Calculated properties

formula & symmetry & method & remark & computed VBM–CBM gap [eV] & expt. \\
\hline
cubic Li$_{2}$Mn$_{3}$F$_{8}$ & P4$_{3}$32 & r2SCAN+U & - & 3.51 & - \\
alpha-Y$_{2}$TiO$_{5}$ & - & DD-RSH-CAM with spin-orbit coupling & - & 6.91 & - \\
BaV2O6 & C222 & HSE & - & 4.34 & - \\
monoclinic AgCd$_{2}$InSe$_{2}$S$_{2}$ & Cm & G0W0 with spin-orbit coupling & - & 1.10 & - \\
marcasite-type ruthenium ditelluride & - & HSE & - & 1.08 & RuTe2 (phase not stated): band gap = 0.25 eV \\
monoclinic CsAg$_{2}$BiS$_{3}$ & P2$_{1}$/c & G0W0 with spin-orbit coupling & - & 1.34 & - \\
Bi3AsS6 & P21/m & HSE & - & 1.05 & - \\
monoclinic Na$_{2}$Hg$_{2}$Se$_{3}$ & C2/c & HSE & - & 1.14 & - \\
Ga4Cr2O9 & P-3c1 & r2SCAN+U & - & 3.54 & - \\
α-manganese sulfate & - & r2SCAN+U & - & 4.85 & - \\
monoclinic SmCrO$_{4}$Cl & C2/m & HSE & 4f levels left out & 2.59 & - \\
monoclinic Rb$_{2}$Cu$_{2}$ZrS$_{4}$ & C2/m & r2SCAN+rVV10 & - & 0.11 & - \\
NaMnCrF6 & P321 & r2SCAN+U & - & 3.51 & - \\
monoclinic Co$_{23}$Rh$_{24}$IrAs$_{24}$ & Pm & r²SCAN & - & 0.00 & - \\
orthorhombic LiInTeS & I2$_{1}$2$_{1}$2$_{1}$ & HSE & - & 2.48 & - \\
triclinic Mg$_{24}$Al$_{15}$SbN$_{32}$ & P1 & r2SCANh & - & 2.47 & - \\
triclinic AgGa$_{24}$B$_{7}$N$_{32}$ & P1 & r2SCANh & - & 1.02 & - \\
orthorhombic LaAu$_{7}$Al$_{5}$ & Imm2 & r²SCAN & - & 0.00 & - \\
tetragonal SrMg$_{7}$Zn$_{8}$Si$_{16}$As$_{32}$ & I$\bar{4}$ & r2SCANh & - & 1.90 & - \\
chalcopyrite magnesium silicon arsenide & - & G0W0 with spin-orbit coupling & - & 2.08 & band gap = 1.83 eV \\
tetragonal CdZnS$_{2}$ & I$\bar{4}$2d & HSE & - & 2.60 & - \\
cubic SrMg$_{15}$C$_{8}$ & F$\bar{4}$3m & r2SCANh & - & 1.59 & - \\
trigonal Cs$_{3}$Bi$_{2}$I$_{6}$Cl$_{3}$ & P$\bar{3}$m1 & HSE & - & 2.65 & band gap = 2.07 eV \\
monoclinic PtGe$_{2}$Si$_{21}$O$_{48}$ & C2 & r²SCAN & - & 0.84 & - \\
tetragonal AgCuAl$_{2}$S$_{4}$ & I$\bar{4}$2m & DD-r2SCANH with spin-orbit coupling & - & 3.08 & - \\
Sc23GaAl40O96 & C222 & HSE & - & 5.78 & - \\
Ag2PbTeS2 & Imm2 & HSE & - & 0.13 & - \\
zinc blende cobalt(II) oxide & - & r2SCAN+U & - & 1.47 & - \\
triclinic K$_{2}$SnO$_{2}$ & P$\bar{1}$ & HSE & - & 2.22 & - \\
orthorhombic Ag$_{2}$SbSe$_{3}$ & Pnma & HSE & - & 0.00 & - \\
orthorhombic CsTaWO$_{6}$ & Ima2 & HSE & - & 4.54 & CsTaWO6 (defect pyrochlore, Fd-3m): optical gap = 3.8 eV (powder, undoped) \\
stannite Cu$_{2}$HgSnSe$_{4}$ & - & HSE & - & 0.35 & band gap = 0.17 eV (tetragonal) \\